First-principles data

With r2SCAN, we obtain for B4 Nb3 (No. 71) a compression modulus of 284 GPa.

Calculations on Rh1 Zr1 (No. 63) with r2SCAN yield a shear modulus of 33 GPa and a Young's modulus of 92 GPa.

With Boltzmann equation in r2SCAN+rVV10, we obtain for Cd1 Cu2 Ge1 S2 Te2 (No. 5) a fractional contribution of intermode tunnelling to κph at T = 300 K from the phonon Boltzmann equation in r2SCAN of 2.00 %, a ratio of maximum to minimum directional lattice thermal conductivity at 300 K from the Boltzmann transport equation with the r2SCAN functional of 1.13, a lattice contribution to the thermal conductivity along the least conducting axis at 300 K, calculated by solving the BTE with the r²SCAN functional of 3.51 W/(m K), an average relative linewidth ⟨Γ/ω⟩ at 300 K from the r2SCAN phonon Boltzmann equation of 2.10 % and an average lattice thermal conductivity at 300 K from the Boltzmann transport equation with r2SCAN of 3.79 W/(m K).

Calculations on Li4 Pd3 (No. 166) with vdW-DF-cx yield an average volume per atom of 13.4 A^3/atom.

With r2SCAN, we obtain for the Fe2 O5 Sr3 (110) surface (No. 71) a surface energy σ of 0.86 J/m^2.

With HSE06, we obtain for silver(I) arsenate (Ag3AsO4) (No. 218) a theoretical band-gap energy of 1.25 eV. When Ag3AsO4 (P-43n) is measured, the band gap is 1.6 eV (powder).

Calculations on Cr1 O7 P2 (No. 4) with derived from displacements and Berry phases for the dielectric response (r2SCAN) yield a mean infrared-active phonon frequency of 360 cm^-1.

With r2SCAN, we obtain for NbVO5 (Pnma) a shear modulus of 43 GPa and a Young's modulus of 115 GPa.

With Boltzmann equation in r2SCAN+rVV10, we obtain for Mg3HgTe4 (I-42m) (temperature: 300) a direction-averaged lattice thermal conductivity κL at 300 K from dispersion-corrected r2SCAN of 1.9 W/(m K), a lattice contribution to the thermal conductivity along the least conducting axis at 300 K, calculated by solving the BTE with the r²SCAN functional of 1.78 W/(m K), a ratio of maximum to minimum directional lattice thermal conductivity at 300 K from the Boltzmann transport equation with the r2SCAN functional of 1.10, an average relative linewidth ⟨Γ/ω⟩ at 300 K from the r2SCAN phonon Boltzmann equation of 1.91 % and a fractional contribution of intermode tunnelling to κph at T = 300 K from the phonon Boltzmann equation in r2SCAN of 4.12 %.

With r2SCAN+rVV10, we obtain for Ba4BiSbO (I4mm) a compression modulus of 35 GPa.

Calculations on caesium selenide (Cs2Se) (No. 62) with r2SCAN+rVV10 yield a mass density of 4.46 g/cm3, an energy above the convex hull of competing phases of -177 meV per atom and a cohesive energy (E_coh) of 2.74 eV atom⁻¹. Measurements on Cs2Se (phase not stated) find a density of 4.39 g/cm³ (pycnometric) and a cohesive energy of 2.85 eV per atom (heats of formation).

Calculations on F1 K1 Nb2 O6 Sr1 (No. 74) with r2SCAN yield an average volume per atom of 13.8 A^3/atom. Experimentally, F1 K1 Nb2 O6 Sr1 (Immm) has a volume of 15.00 Å³/atom (298 K, diffraction).

With Boltzmann equation in r2SCAN+rVV10, we obtain for MgHg2ZnSe4 (I-4) a fractional contribution of intermode tunnelling to κph at T = 300 K from the phonon Boltzmann equation in r2SCAN of 18.38 %, a lattice thermal conductivity anisotropy κ_max/κ_min at 300 K (dispersion-corrected r2SCAN) of 1.15, a vdW-corrected r2SCAN phonon thermal conductivity κph in the direction of poorest heat conduction at 300 K of 0.58 W/(m K), a mean fractional phonon linewidth ⟨Γ/ω⟩ at T = 300 K from vdW-corrected r²SCAN of 5.7 % and an average lattice thermal conductivity at 300 K from the Boltzmann transport equation with r2SCAN of 0.60 W/(m K).

With r2SCAN, we obtain for the B1 N1 Zr4 (001) surface (No. 74) a surface energy σ of 1.81 J/m^2.

Calculations on Ge1 N2 Ti3 (No. 194) with PBEsol with the coupling to phonons yield a linear specific heat coefficient of 8.66 mJ/(mol K²).

With HSE06, we obtain for Ba4SiBr4 (C2/m) a net magnetic moment μ of 0.00 Bohr magnetons per atom.